Calculated properties

In experiments on Pd2Si (P-62m), the volume is 13.94 Å³/atom (diffraction). Pd2Si (Immm) was studied in rVV10, where its atomic volume equals 15 Å³/atom.